## Nd6Ge3S14 in No. 143
DFT-HSE06 results
remark: 4f levels left out
calculated band gap: 1.77 eV

## Ni2Ga2Ge in P-3m1
DFT-r2SCAN results
calculated band gap: 0.00 eV

## X2-Sc2SiO5, Cu interstitial defect (Cu(i))
r²SCAN, against HSE06's band edges results
defect's donor level, below the conduction-band bottom: 1.27 eV
defect's deepest level, from the nearer band edge: 1.97 eV
defect's acceptor level, above the valence-band top: 5.16 eV

## CrSiTe3 in No. 148
r²SCAN+rVV10 results
net magnetic moment: 0.60 μB per atom
lab value: saturation moment per atom 0.572 μB (single crystal, 2 K, SQUID magnetometry)

## PuAgIn intermetallic in No. 187
DFT-r2SCAN results
remark: the magnetic order is undecided
largest atomic moment: 5.35 μB
magnetisation: 0.00 T
size of the spin polarisation at Fermi level: 0.00 %
lead of parallel spins over the best other order: -2 meV per magnetic atom

## Ga2GeSe in No. 122
DFT-HSE06 results
calculated least direct gap: 1.19 eV

## Sn8Ge7MoF48 in No. 69
r²SCAN0 results
volume: 18.2 Å³ per atom

## LiHoGe (lithium holmium germanide) in No. 189, (11-20) slab
DFT-r2SCAN results
surface energy: 1.37 J/m²